DFT results

[DFT-r2SCAN] InB3O6 (C2, monoclinic) (remark: signs depend on the cell's orientation): piezoelectric modulus e34 = -0.01 C/m², piezoelectric modulus e36 = -0.27 C/m²
[r2SCAN+rVV10] La2Sb (I4/mmm, tetragonal): ΔHf = -1.09 eV/atom [expt.: formation enthalpy = -293.8 kJ/mol, or -1.015 eV/atom (300 K, direct-reaction isoperibol calorimetry)]
[PBEsol+SOC] Pt3Ca2Si (R-3m, rhombohedral): ⟨v_F²⟩^(1/2) = 0.51 ×10⁶ m/s, Allen–Dynes logarithmically averaged phonon energy = 15 meV, Allen–Dynes root-mean-square phonon frequency ω2 = 20 meV, product λ⟨ω²⟩ of electron-phonon coupling strength and mean-square phonon energy = 170 meV², median phonon energy weighted by α²F(ω)/ω = 16 meV, ħω_max = 41 meV
[r2SCAN+rVV10] AgInGeS4 (I-4), at 300 K: phonon thermal conductivity = 1.9 W/(m·K), lattice thermal conductivity κ_pure of isotopically pure material = 1.9 W/(m·K), lattice contribution to the thermal conductivity with 100 nm grains = 1.2 W/(m·K), lattice thermal diffusivity αL = 1.2 mm²/s, volumetric specific heat at constant volume = 1.55 MJ/(m³ K), heat-capacity-weighted anharmonic phonon linewidth as a percentage of frequency = 2.3
[DFT-r2SCAN] IrBa3NaO6 (R-3c, rhombohedral): average phonon frequency of the Na atoms = 211 1/cm, average phonon frequency of the Ba atoms = 106 1/cm, average phonon frequency of the Ir atoms = 187 1/cm, average phonon frequency of the O atoms = 362 1/cm
[DFT-r2SCAN] Ag4CdSi2S7 (Cc) (remark: signs depend on the cell's orientation): piezoelectric modulus e31 = 0.16 C/m², piezoelectric modulus e32 = -0.20 C/m², piezoelectric modulus e33 = -0.23 C/m², piezoelectric modulus e35 = 0.30 C/m²
[r2SCAN+SOC] Pt3NdB (P4mm, tetragonal), p-type carriers (remark: The undoped crystal's own electrons and holes change the coefficient by 10 μV/K or more up to 10²¹ per cm³ at 300 K, up to 10²¹ at 600 K and up to 10²¹ at 900 K, and the second set's often at heavier doping and lower temperature too. Those values, of which some even have their sign reversed, hang on the overlap, and on giving electrons and holes the same relaxation time. r2SCAN can close a real gap. In the DFT code and without spin-orbit coupling, HSE06 gives these bands no gap): S (300 K, doping 1e+18 cm⁻³) = -2 uV/K, S (300 K, doping 1e+19 cm⁻³) = -2 uV/K, S (300 K, doping 1e+20 cm⁻³) = -2 uV/K, S (300 K, doping 1e+21 cm⁻³) = 0 uV/K
[HSE06+SOC] langasite-type ZrGa5La3O14, p-type carriers: S (300 K, doping 1e+18 cm⁻³) = 724 uV/K, S (300 K, doping 1e+19 cm⁻³) = 526 uV/K, S (300 K, doping 1e+20 cm⁻³) = 332 uV/K, S (300 K, doping 1e+21 cm⁻³) = 151 uV/K